Calculated properties

scandium aluminum nitride (Sc3Al2N5) (R-3m), -4.5% isotropic strain within the (0001) plane | PET-OMat-S (machine-learned potential) | E_strain 74.11 meV/atom | mean biaxial stress (tension positive) -27.54 GPa
MnVN2Br2 (P-6m2) | LDA | theoretical bandgap energy 0.00 eV
Co-Mn compound CoMn (Pm-3m) | PBE | C44 129.3 GPa | max. atomic spin moment ms 2.846 Bohr magnetons | polycrystalline Poisson's ratio ν (Hill average) 0.273 | longitudinal wave velocity of the polycrystalline aggregate 6.401 km/s | aggregate shear-wave velocity VS 3.576 km/s | Debye temperature derived from elastic moduli 523.4 K
manganese nickel nitride (Mn3NiN) (P4/mmm) | PET-OMat-S (machine-learned potential) | cell volume per atom 11.1 A^3/atom; vs observed: Mn3NiN (Pm-3m): volume = 11.74 Å³/atom (diffraction)
barium lead ruthenium oxide (BaPbRu2O6) (Imm2) | WC | net spin moment 0.29 Bohr magnetons per atom
YScSi2O7 (C2), +1.2% biaxial strain in the (001) plane | r2SCAN | E_strain 2.503 meV/atom | mean biaxial stress (tension positive) 2.731 GPa
hafnium vanadium nitride (HfVN2) (P-6m2) | PBE | lowest Γ-point phonon frequency excluding acoustic modes (imaginary reported as negative) 141.9 1/cm
SnPtS2Se2, 2D sheet, +1% in-plane uniaxial strain perpendicular to the shortest lattice vector | PBEsol | directional harmonic mean hole mass ⟨1/mh*⟩⁻¹ 0.390 m_e | E_strain 0.792 meV/atom | σ2D (uniaxial, tensile positive) 0.727 N/m
Ga2PAs (P-4m2), +1% isotropic strain within the (100) plane | r2SCAN | theoretical minimum vertical band gap 1.388 eV; vs observed: GaP0.5As0.5 (alloy, F-43m): smallest direct gap = 2.04 eV (polycrystal, 1e+17 carriers per cm³, 300 K, electroreflectance)
calcium manganese oxide (Ca5Mn4O12) (P-62m) | r2SCAN | net spin moment 0.67 Bohr magnetons per atom
Ag-In-Sn compound Ag2InSn (Cmmm) | PET-MAD-S 1.6 (machine-learned potential) (remark: without LO-TO splitting) | ω_max(Γ) 146 1/cm
tetragonal perovskite BaTiO3 | PBEsol+U | cell volume per atom 12.7 A^3/atom; vs observed: volume = 12.86 Å³/atom (diffraction)